DFT results

[r2SCAN] L12 Pt3In (space group Pm-3m): bulk elastic modulus = 220 GPa
[PBEsol] Sr₂AsF (space group P4/mmm, #123), -3% biaxial strain in the (001) plane: (001) out-of-plane strain = 0.733 %
[PBE] alpha-quartz germanium oxide (space group P3₁21, #152): lowest optical phonon frequency at Γ (imaginary shown as negative) = 111.5 cm^-1, direction-averaged optical dielectric constant = 3.125, n_avg (long-wavelength limit, mean over directions) = 1.768, refractive index difference ne − no = 0.031 [experiment: refractive index 1.735 (quartz), size of the birefringence 0.04 (hexagonal); GeO2 (P42/mnm): electronic permittivity 4.4 (along c)]
[PET-MAD-S 1.6+D3(BJ) (machine-learned potential)] HgBr2 (space group P42/nmc), -3% biaxial strain in the (001) plane (remark: without LO-TO splitting): highest-frequency Γ mode without LO–TO splitting = 171 cm^-1
[PBE+U] NiO (space group R-3m): largest on-site spin moment = 1.601 μ_B, isotropic shear modulus μ (Hill approximation) = 108.6 GPa, polycrystalline Young's modulus (Hill) = 275.9 GPa, C11 = 342.1 GPa, C12 = 128.1 GPa, C13 = 134.3 GPa [experiment: ordered moment 2 μB (rhombohedral, for Ni, neutron diffraction), shear modulus 90.77 GPa (298 K, Voigt-Reuss-Hill average of measured pseudocubic elastic constants), Young's modulus 231.9 GPa (single crystal, 298 K, Voigt-Reuss-Hill average of measured pseudocubic elastic constants)]
[MACE-MPA-0 (machine-learned potential)] RuCoNiAl₆ (space group P3m1, #156): isotropic shear modulus μ (Hill approximation) = 39.26 GPa, polycrystalline Young's modulus (Hill) = 105.2 GPa, C11 = 166.4 GPa, C12 = 83.31 GPa, C13 = 78.07 GPa, C33 = 170.7 GPa
[PBEsol] β-Sn3N4 (space group P63/m): volume per atom = 17 Å3/atom
[rSCAN] Sn₂C₅Si (space group P3m1, #156) (remark: doubtful: it includes the strain energy of another functional's geometry): formation energy from the elements = 1.1 eV/atom
[MACE-MPA-0+D3(BJ) (machine-learned potential)] ordered In₀.₁₂₅Ga₀.₇₅Al₀.₁₂₅N (space group P4̄2m, #111), +2.4% biaxial strain in the (001) plane, other dimensions held: strain-induced change in total energy = 14.62 meV per atom, mean in-plane stress (negative in compression) = 7.941 GPa
[PBEsol] spiroffite-type Co₂Te₃O₈: volume per atom = 14 Å3/atom
[PET-MAD-S 1.6 (machine-learned potential)] Cd4MgTe5 (space group R3m): isotropic shear modulus μ (Hill approximation) = 9.79 GPa, polycrystalline Young's modulus (Hill) = 26.98 GPa, C11 = 53.51 GPa, C12 = 30.09 GPa, C13 = 26.49 GPa, C33 = 58.71 GPa
[PET-OMat-S (machine-learned potential)] purple plague (Al2Au) (space group Fm-3m): isotropic shear modulus μ (Hill approximation) = 3.54 GPa, polycrystalline Young's modulus (Hill) = 10.46 GPa, C11 = 80.99 GPa, C12 = 78.66 GPa, C44 = 7.11 GPa, VRH Poisson's ratio = 0.478
[r2SCAN+rVV10] 1T-HfSe2 (space group P-3m1), +0.75% shear strain between [11-20] and [0001]: theoretical minimum direct band gap = 1.773 eV [experiment: unstrained HfSe2 (1T, P-3m1): smallest direct gap 2.02 eV (reflectivity)]
[PW91] Y₂V₂O₃S₃ (space group P4̄m2, #115) (remark: doubtful: it includes the strain energy of another functional's geometry): formation energy from the elements = -2.0 eV/atom
[rev-vdW-DF2] Mo4S2SeTe5 (space group P3m1) (remark: doubtful): C44 = 13.78 GPa, VRH Poisson's ratio = 0.236
[PBE] ordered TaW₁.₅Mo₀.₅N₃ (space group Amm2, #38), +3% uniaxial strain along [010]: density of states within about 0.4 eV of the Fermi energy = 0.474 states/eV per atom, strain-induced change in total energy = 15.02 meV per atom, applied uniaxial stress (σ > 0 for tension) = 14.98 GPa